Calculated properties

We ran PBEsol on the orthorhombic Cu2GeSe3(100) surface (7.9 Å film) and found that its computed VBM–CBM gap is 0.00 eV. In the lab, bulk Cu2GeSe3 (Imm2) shows a band gap of 0.78 eV. We ran HSE06 on the CuScS2(11-20) surface (P3m1) (3.8 Å film) and found that its CBM depth below vacuum is 3.27 eV. We ran WC on AlCu (R-3m) (remark: doubtful: it includes the strain energy of another functional's geometry) and found that its ΔH_f is -0.11 eV per atom. As measured, AlCu (C2/m) has a formation enthalpy of -9.8 kcal/mol, or -0.212 eV/atom (298 K). We ran PET-OMAD-S (machine-learned potential) on Ga4In2P2SbAs3 (P1) and found that its V/N is 24.4 Å3/atom. When the orthorhombic MgSiN2(010) surface (Pna2_1) (9.7 Å film) is calculated with PBEsol, the E_surf is 2.13 J/m². When a neutral Bi vacancy defect (v_Bi) (site 1 of 3) in a sheet of Bi3SbTe6 (20-atom cell) is calculated with PBE (remark: doubtful: the cell, or its vacuum, may be too small for this result), the thickness excluding van der Waals radii is 8.154 Å, the average outward breathing displacement of the defect's nearest neighbours is 0.260 Å and the largest displacement magnitude among host-lattice atoms is 2.540 Å. When TlLi3Te2Se (P4/mmm) is calculated with r²SCAN, the V/N is 28.8 Å3/atom. We ran PBE+D3(BJ) on a sheet of Sn3Se2S4 (P-1) (2 layers) and found that its cleavage energy is 0.34 J/m². When an I-on-Se substitution (I_Se) in PdTeSe (P3m1) (1 in 9) is calculated with r2SCAN+rVV10, the N(E) within ~0.4 eV of E_F is 0.421 states/eV per atom. We ran HSE06 on a two-dimensional structure of HfS2 and found that its ionisation energy is 7.01 eV. We ran PBEsol on the Nb(111) surface (6.7 Å film) and found that its average nearest-neighbor distance is 2.655 Å, its slab thickness between the outermost nuclei is 4.996 Å and its minimum nearest-neighbour distance is 2.498 Å. We ran revPBE on Ge4S2TeSe (Pc) (remark: doubtful: it includes the strain energy of another functional's geometry) and found that its ΔH_f is -0.12 eV per atom. When the (100) surface of Ru2GeSi (P21) (19.2 Å film) is calculated with PBE, the work function Φ is 4.59 eV. When the SnMg2SiN4(100) surface (I-4) (7.1 Å film) is calculated with PBEsol, the work function Φ is 5.40 eV. We ran PBEsol on the CuSrO2(001) surface (Cmcm) (7.8 Å film) and found that its E_surf is 0.86 J/m². When AuPdNi2 (Pmm2) is calculated with MACE-MPA-0 (machine-learned potential), the V/N is 14.1 Å3/atom.